1. lithium silver magnesium iodide LiAgMgI4 (I-4): an independent-particle absorption spectrum (r2SCAN+rVV10, shifted to HSE06's gap) photon energy at α = 1 × 10⁴ cm⁻¹ 4.14 eV, high-frequency dielectric constant ε∞ in the independent-particle approximation 3.81, Vd 22.5, variation of the optical absorption onset with polarisation 0.08 eV, calculated energy of the absorption threshold above the fundamental gap 0.04 eV
2. KPb2Se2Br (I4/mmm): optB86b-vdW D_calc 6.13 g/cm³, signed distance to the hull of all other phases (positive above) 45 meV atom⁻¹
3. Ca-Mg-Pd compound Ca2MgPd3 (R-3m): DFT-PBEsol lowest principal resistivity ρ_min at room temperature (phonon scattering only) 5.67 μΩ-cm, ratio of the resistivity along the least conductive direction to that along the most conductive 1.81, resistivity due to phonon scattering at 77 K, calculated with Ziman's formula 1.49 μΩ-cm, phonon-limited temperature coefficient of resistivity α (300 K) 0.35 % per K, electron momentum relaxation time at room temperature (Drude model) 29.5 fs, plasma frequency (PBEsol) 4.53 eV
4. Cs2Ge2Br3Cl3 (P3m1): r2SCAN+rVV10 total magnetic moment per atom 0.00 Bohr magnetons per atom
5. lithium silver hydride Li4AgH3 (R-3m): vdW-DF3-opt2 lowest optical phonon frequency at Γ 62 1/cm, highest Γ-point phonon frequency without LO–TO splitting 1046 1/cm
6. cubic perovskite CsGeCl3: r2SCAN+rVV10 with independent particles and HSE06's gap, where absorption reaches 1 per μm photon energy at α = 1 × 10⁴ cm⁻¹ 1.28 eV
7. potassium lithium thallium fluoride K2LiTlF6 (Fm-3m): r2SCAN, of the electrons alone, at long wavelengths RI 1.499, birefringence δ 0.000
8. lutetium scandium lead telluride Lu3ScPb2Te2 (R3m): anisotropic Eliashberg theory in PBEsol Tc obtained by solving the anisotropic Eliashberg equations 0.0 K
9. KBaP (Pnma): DFT-r2SCAN high-frequency dielectric constant 5.39
10. sodium indium phosphide Na3InP2 (P21/c): r2SCAN, Reuss's bound at 300 K BR (300 K, r2SCAN) 34.6 GPa
11. Ca2MgP2 (P3m1): r2SCAN+rVV10 volume 24.0 Å3/atom
12. potassium sodium barium antimonide K2Na2BaSb2 (R-3m), element: Ba: r2SCAN+rVV10, harmonic one-dimensional root-mean-square displacement of barium at 298 K from dispersion-corrected r2SCAN 0.180 angstrom
13. AgSeF5 (Fmm2): DFT-r2SCAN maximum eigenvalue of the hole effective-mass tensor 18.22 m0, splitting between the top two valence bands at the VBM 0.15 eV, minimum interband spacing to the next-higher band over near-edge electron states 1.65 eV, smallest energy separation to the next band among states near the valence band maximum 0.06 eV, avg. in-plane mh* from r2SCAN 1.66 m0
14. anti-CdI2-type Ag2O: DFT-r2SCAN volume 14.2 Å3/atom [lab value: Ag2O (Pn-3m): volume = 17.50 Å³/atom (diffraction)]
15. scheelite-type TlReO4: r2SCAN, averaged at 300 K ⟨mh*⟩ 1.60 m0
16. manganese nickel hydride Mn3NiH (P-4m2): DFT-r2SCAN current spin polarization P (majority minus minority) 0.0 %, smallest unscreened plasma frequency for any polarisation direction 1.86 eV, plasma frequency maximized over polarization directions 3.74 eV, ρλ figure of merit 14.3 10⁻¹⁶ Ω m², product of bulk resistivity and mean free path along the most favourable axis 11.1 10⁻¹⁶ Ω m², resistivity–mean free path product along the least favorable axis 34.2 10⁻¹⁶ Ω m²
17. LiSbTeO6 (R3): r2SCAN, averaged at 300 K ⟨mh*⟩ 4.15 m0
18. tin tungsten oxide SnWO4 (Cc): r2SCAN with spin-orbit coupling r2SCAN+SOC band gap 1.34 eV [lab value: SnWO4 (β, P213): optical gap = 2.91 eV (powder, microcubes)]
19. Ba-Cd-Sn compound BaCd2Sn2 (I4/mmm): DFT-r2SCAN D_calc 6.76 g/cm³, signed distance to the hull of all other phases (positive above) 45 meV atom⁻¹, cohesive energy of the solid 2.57 eV per atom, density of states at the Fermi level 0.41 per eV per atom
20. MgSO4 (Cmcm): r2SCAN+rVV10 lowest optical phonon frequency at Γ 157 1/cm, max. Gamma-point phonon frequency (incl. LO/TO splitting) 1304 1/cm
21. scandium fluoride ScF3 (P6/mmm): DFT-r2SCAN total magnetic moment per atom 0.00 Bohr magnetons per atom
22. tantalum copper boride TaCuB4 (P6/mmm): DFT-r2SCAN volume 9.1 Å3/atom
23. palladium tin sulfide PdSnS (P213): DFT-PBEsol heat of formation -0.56 eV per atom
24. calcium ytterbium indium hydride Ca2YbIn2H2 (I4/mmm): DFT-PBEsol energy to promote an f electron to empty band states (Hubbard-I limit) 0.4 eV